Simulation summary

Compound; Space group; System; Theory; Volume per atom [A^3/atom]; experimental value
HfZrCuNiSn4; Pmm2; -; DFT (r2SCAN); 19.6; -
trigonal NiAgSn6; P-3; -; DFT-PBEsol; 23.4; -
Mo4GaGeC2; P-6m2; -; PET-MAD-S 1.6 (machine-learned potential); 13.3; -
Nb4W2PtCu; R-3m; -; DFT (r2SCAN); 16.5; -
hexagonal Pt2Zn4InSi; P-6m2; -; DFT-PBEsol; 16.1; -
tetragonal Sr2ZrTiO6; P4/mmm; -; AM05+U; 13.2; -
tetragonal SmAsSe; P4/nmm; -3.6% (001) biaxial strain; SevenNet-0 (machine-learned potential); 22.8; -
orthorhombic Tl2SbBi; Ima2; -; DFT-PBEsol; 38.5; -
cubic Cs2LiYI6; Fm-3m; -; vdW-DF3-opt1; 40.6; -
trigonal Ga4AlBAs6; P3m1; -; r²SCAN0; 20.9; -
orthorhombic CdZnTe2; Amm2; -; OFR2; 27.0; -
monoclinic C12H20CoN2O12; C2/m; at p = 1.5 GPa; rVV10; 8.6; C12H20CoN2O12 (C2/m) at ambient pressure: volume 9.18 Å³/atom (293 K, diffraction)